CaAu3Ga (space group I4mm); r2SCAN; V/N: 20.8 A^3/atom [experiment: CaAu3Ga (Pa-3): volume = 18.77 Å³/atom (273 K, diffraction)]
In3Se2 (space group R-3m); LDA; V/N: 24.8 A^3/atom
Sn2MnReO6 (space group Fm-3m); PBEsol (remark: doubtful); V/N: 11.9 A^3/atom
Ti3SeTe5 (space group P3m1); rev-vdW-DF2; V/N: 25.7 A^3/atom